DFT results

[r2SCAN+rVV10] monoclinic Mn2Cl2BrI in Cm, neutral iodine vacancy (V_I), periodic cell with 24 atoms (remark: doubtful: the cell, or its vacuum, may be too small for this result): calculated largest Eg near the Fermi energy = 1.454 eV, calculated gap between the highest occupied and lowest unoccupied levels = 0.348 eV
[GAM] orthorhombic Cs2AgVS4 (cesium silver vanadium sulfide) in Fddd, tin at the vanadium position (Sn_V), Sn doping level: 16.7%: calculated largest Eg near the Fermi energy = 1.393 eV, calculated gap between the highest occupied and lowest unoccupied levels = 0.000 eV
[r²SCAN] cubic Ra2FeTaO6 (radium iron tantalum oxide) in Fm-3m, neutral radium vacancy (V_Ra), periodic cell with 40 atoms (remark: not the ground state): calculated largest Eg near the Fermi energy = 1.210 eV, calculated gap between the highest occupied and lowest unoccupied levels = 0.000 eV
[HSE06] rhombohedral KIrS2 (potassium iridium sulfide) in R3m, selenium at the sulfur position (Se_S) (site 1 of 2), 1 out of 14: calculated largest Eg near the Fermi energy = 2.286 eV, calculated gap between the highest occupied and lowest unoccupied levels = 2.286 eV
[PBEsol+U] orthorhombic TaO2F in Imma: calculated largest Eg near the Fermi energy = 2.370 eV, calculated gap between the highest occupied and lowest unoccupied levels = 2.370 eV; vs measured: TaO2F (perovskite-type with empty A site, Pm-3m): band gap 4.1 eV (powder, diffuse reflectance)
[MS0] monoclinic Zn3Mo2O9 (zinc molybdenum oxide) in P2_1/m, gallium at the molybdenum position (Ga_Mo) (site 2 of 2), 1 out of 4: calculated largest Eg near the Fermi energy = 2.236 eV, calculated gap between the highest occupied and lowest unoccupied levels = 0.094 eV
[DD-RSH-CAM] rhombohedral Tl2Cr2PbO8 (thallium chromium lead oxide) in R-3m, neutral chromium vacancy (V_Cr), periodic cell with 26 atoms: calculated largest Eg near the Fermi energy = 3.380 eV, calculated gap between the highest occupied and lowest unoccupied levels = 3.380 eV
[PBEsol] orthorhombic InGa5P3As3 in Pmm2, neutral oxygen interstitial (O_i), periodic cell with 24 atoms: calculated largest Eg near the Fermi energy = 0.844 eV, calculated gap between the highest occupied and lowest unoccupied levels = 0.844 eV
[RS-DDH] wolframite-type ScNbO4 in P2/c, Mo substituting for Nb, 1 in 4 (remark: doubtful): calculated largest Eg near the Fermi energy = 2.424 eV; vs measured: undoped ScNbO4 (monoclinic wolframite-type, P2/c): band gap 4.8 eV (powder, UV-vis diffuse reflectance)
[HSE06] monoclinic Bi2Se3O10 in C2/c, manganese at the selenium position (Mn_Se) (3-fold site), 1 out of 6: calculated largest Eg near the Fermi energy = 3.175 eV, calculated gap between the highest occupied and lowest unoccupied levels = 3.175 eV, cell spin magnetic moment = 3 Bohr magnetons, maximum atom-resolved spin moment = 2.629 Bohr magnetons
[M08-SO] orthorhombic SrAl2Se4 (strontium aluminum selenide) in Cccm, indium at the aluminum position (In_Al), 1 out of 16: calculated largest Eg near the Fermi energy = 5.394 eV, calculated gap between the highest occupied and lowest unoccupied levels = 5.394 eV
[GW (G0W0 from r2SCAN)] monoclinic Tl2ZrS3 (thallium zirconium sulfide) in P2_1/m, neutral zirconium vacancy (V_Zr), periodic cell with 24 atoms: calculated largest Eg near the Fermi energy = 1.082 eV, calculated gap between the highest occupied and lowest unoccupied levels = 1.082 eV
[HSE06+D3(BJ)] monoclinic Al2Te2ClI in Cm, titanium at the aluminum position (Ti_Al) (next to 1 Cl), 1 out of 12: calculated largest Eg near the Fermi energy = 2.478 eV, calculated gap between the highest occupied and lowest unoccupied levels = 2.478 eV, cell spin magnetic moment = 1 Bohr magnetons, maximum atom-resolved spin moment = 0.922 Bohr magnetons
[SOGGA11-X] tetragonal KAgC2 (potassium silver carbide) in P4/mmm: calculated largest Eg near the Fermi energy = 4.883 eV, calculated gap between the highest occupied and lowest unoccupied levels = 4.883 eV
[vdW-DF3-opt2] monoclinic NaLiZnO2 (sodium lithium zinc oxide) in C2/m: calculated largest Eg near the Fermi energy = 1.794 eV, calculated gap between the highest occupied and lowest unoccupied levels = 1.794 eV
[HSE06] Hg2ZnSe3 in P3m1: calculated largest Eg near the Fermi energy = 0.375 eV, calculated gap between the highest occupied and lowest unoccupied levels = 0.375 eV
[HSEsol] tetragonal LiGaO2 (lithium gallium oxide) in I-42d, neutral lithium vacancy (V_Li), periodic cell with 32 atoms: calculated largest Eg near the Fermi energy = 3.738 eV, calculated gap between the highest occupied and lowest unoccupied levels = 0.000 eV, cell spin magnetic moment = 1 Bohr magnetons, maximum atom-resolved spin moment = 0.245 Bohr magnetons; vs measured: undoped LiGaO2 (Pna21): band gap 5.6 eV (powder, optical band gap)
[HISS] orthorhombic Pb2CdS3 (lead cadmium sulfide) in Imm2: calculated largest Eg near the Fermi energy = 1.546 eV, calculated gap between the highest occupied and lowest unoccupied levels = 1.546 eV
[r²SCAN] ordered Sb2Se1.5Te1.5, neutral antimony vacancy (V_Sb) (site 1 of 4) in a sheet, periodic cell with 20 atoms: calculated largest Eg near the Fermi energy = 0.523 eV, calculated gap between the highest occupied and lowest unoccupied levels = 0.000 eV
[HSE06] MgAg2SiS4 in I-42m, neutral Mg-on-Si antisite, 32-atom cell: calculated largest Eg near the Fermi energy = 1.997 eV, calculated gap between the highest occupied and lowest unoccupied levels = 0.000 eV, maximum atom-resolved spin moment = 0.169 Bohr magnetons
[DD-r2SCANH] ZnInAlTe4 in I-4, Ga substituting for Al, 1 in 5: calculated largest Eg near the Fermi energy = 2.180 eV, calculated gap between the highest occupied and lowest unoccupied levels = 2.180 eV
[r2SCAN+rVV10] SnGeO2 in P4/nmm, In substituting for Sn, 1 in 8: calculated largest Eg near the Fermi energy = 0.421 eV, calculated gap between the highest occupied and lowest unoccupied levels = 0.000 eV
[HSE06+D3(BJ)] trigonal Sn4PtS10 (tin platinum sulfide) in P-3m1, neutral platinum antisite on the tin site (Pt_Sn) (site 2 of 2), periodic cell with 45 atoms: calculated largest Eg near the Fermi energy = 1.617 eV, calculated gap between the highest occupied and lowest unoccupied levels = 1.617 eV
[HSE06] Ba6ZrS8 in Fm-3m, neutral S vacancy (6-fold site), 30-atom cell (remark: doubtful): calculated largest Eg near the Fermi energy = 2.518 eV